{"compound": "cubic Sn-Bi compound SnBi", "space_group": "Pm3̄m", "method": "DFT (PBEsol)", "remark": "doubtful: it includes the strain energy of another functional's geometry", "formation energy per atom [eV per atom]": 0.07}
{"compound": "trigonal hafnium niobium nitride (HfNbN₂)", "space_group": "P3m1", "method": "MACE-MPA-0 (machine-learned potential)", "remark": "doubtful: it relaxed to a cell whose proportions differ from the given one's by over 8%", "formation energy per atom [eV per atom]": -1.13}
{"compound": "tetragonal rubidium bismuth ruthenium oxide (RbBiRu₂O₆)", "space_group": "P4/mmm", "method": "optB86b-vdW", "remark": "doubtful: it includes the strain energy of another functional's geometry", "formation energy per atom [eV per atom]": -1.28}
{"compound": "MgZnTe2", "space_group": "Cm", "method": "DFT (PBEsol)", "formation energy per atom [eV per atom]": -0.60}
{"compound": "NbTaAl10", "space_group": "P312", "method": "DFT (PBEsol)", "formation energy per atom [eV per atom]": -0.18}
{"compound": "wurtzite LiBr", "space_group": "P63mc", "method": "PBE+D3(BJ)", "formation energy per atom [eV per atom]": -1.76, "observed": "LiBr (Fm-3m): formation enthalpy -1.815 eV/atom (298 K, thermochemical tables)"}
{"compound": "tetragonal Mn-Ni-Au compound Mn₂NiAu", "space_group": "P4/mmm", "method": "DFT (PBE)", "formation energy per atom [eV per atom]": -0.02}
{"compound": "PtNi3PbSi", "space_group": "P3m1", "method": "DFT (PBE)", "remark": "doubtful: it includes the strain energy of another functional's geometry", "formation energy per atom [eV per atom]": -0.12}
{"compound": "trigonal NbWS₃Se", "space_group": "P3m1", "method": "rev-vdW-DF2", "formation energy per atom [eV per atom]": -0.98}
{"compound": "trigonal ordered Hg₀.₅Zn₀.₅Te", "space_group": "P3m1", "system": "P3m1 order with 17% unlike pairs", "method": "LAK", "remark": "doubtful: it includes the strain energy of another functional's geometry", "formation energy per atom [eV per atom]": -0.29}
{"compound": "monoclinic ordered Cd₀.₆Hg₀.₂Zn₀.₂Te", "space_group": "Cm", "method": "MACE-MPA-0 (machine-learned potential)", "formation energy per atom [eV per atom]": -0.43}
{"compound": "InAlAsSb", "space_group": "R3m", "method": "DFT (PBEsol)", "formation energy per atom [eV per atom]": -0.18}
{"compound": "monoclinic yttrium scandium gallium nitride (YScGa₄N₆)", "space_group": "Cm", "method": "DFT (PBE)", "formation energy per atom [eV per atom]": -0.81}
{"compound": "trigonal indium gallium aluminum phosphide (InGaAlP₃)", "space_group": "P3m1", "method": "PET-OMAD-S (machine-learned potential)", "formation energy per atom [eV per atom]": -0.36}
{"compound": "monoclinic platinum chromium oxide (PtCrO₂)", "space_group": "C2/m", "method": "DFT (PBEsol)", "remark": "doubtful: it includes the strain energy of another functional's geometry", "formation energy per atom [eV per atom]": -1.45}
{"compound": "Cu2PBr", "space_group": "R3m", "method": "SevenNet-l3i5 (machine-learned potential)", "formation energy per atom [eV per atom]": 0.02}
{"compound": "TaC", "space_group": "P-62m", "method": "DFT-LDA", "formation energy per atom [eV per atom]": -0.14, "observed": "TaC (cubic face-centered, Fm-3m): formation enthalpy -34 kcal/mol"}
{"compound": "orthorhombic hafnium tantalum silicide (HfTa₃Si₄)", "space_group": "Pmm2", "method": "DFT (PBEsol)", "formation energy per atom [eV per atom]": -0.37}
{"compound": "rhombohedral gold carbide (Au₄C₃)", "space_group": "R3̄m", "method": "PET-MAD-S 1.6 (machine-learned potential)", "remark": "doubtful: it relaxed to a cell whose proportions differ from the given one's by over 8%", "formation energy per atom [eV per atom]": 1.69}
{"compound": "rhombohedral ordered Sn₀.₂₅Ge₀.₆₂₅Si₀.₁₂₅", "space_group": "R3m", "method": "rVV10", "remark": "doubtful: it includes the strain energy of another functional's geometry", "formation energy per atom [eV per atom]": 0.09}
{"compound": "PbCdSe2", "space_group": "R-3m", "method": "DFT (PBE)", "formation energy per atom [eV per atom]": -0.52}
{"compound": "Co3Ni", "space_group": "P63/mmc", "method": "r2SCAN meta-GGA", "remark": "doubtful: it includes the strain energy of another functional's geometry", "formation energy per atom [eV per atom]": -0.04}
{"compound": "trigonal potassium sodium manganese oxide (K₆Na₈Mn₂O₉)", "space_group": "P3̄", "method": "PBE+U", "formation energy per atom [eV per atom]": -1.47}
{"compound": "orthorhombic ordered CdS₀.₅Se₀.₅", "space_group": "Amm2", "method": "DFT-LDA", "remark": "doubtful: it includes the strain energy of another functional's geometry", "formation energy per atom [eV per atom]": -0.40}
{"compound": "Nd2Fe2Pb", "space_group": "P4/mbm", "method": "DFT (PBE)", "formation energy per atom [eV per atom]": -0.06}
{"compound": "monoclinic tantalum tin platinum sulfide (TaSnPt₂S₈)", "space_group": "P2/m", "method": "r²SCAN+rVV10", "remark": "doubtful: it includes the strain energy of another functional's geometry", "formation energy per atom [eV per atom]": -0.63}
{"compound": "tetragonal ordered W₀.₅Mo₀.₅Se₃", "space_group": "P4mm", "method": "DFT (PBEsol)", "remark": "doubtful: it relaxed to a cell whose proportions differ from the given one's by over 8%", "formation energy per atom [eV per atom]": 0.20}
{"compound": "AgYNF", "space_group": "P3m1", "method": "DFT-LDA", "remark": "doubtful: it includes the strain energy of another functional's geometry", "formation energy per atom [eV per atom]": -1.21}
{"compound": "hexagonal ordered Hg₀.₅Zn₀.₅S", "space_group": "P6̄m2", "method": "DFT (PBE)", "remark": "doubtful: it includes the strain energy of another functional's geometry", "formation energy per atom [eV per atom]": -0.28}
{"compound": "monoclinic strontium ruthenium tin oxide (Sr₂RuSnO₆)", "space_group": "C2/m", "method": "DFT-LDA", "remark": "doubtful: it includes the strain energy of another functional's geometry", "formation energy per atom [eV per atom]": -2.39}
{"compound": "rhombohedral iron cobalt molybdenum oxide (FeCo₂MoO₆)", "space_group": "R3", "method": "PBE+U", "formation energy per atom [eV per atom]": -1.58}
{"compound": "tetragonal ordered PbSn₀.₅Ge₀.₅F₄", "space_group": "P4mm", "method": "optB86b-vdW", "remark": "doubtful: it includes the strain energy of another functional's geometry", "formation energy per atom [eV per atom]": -2.41}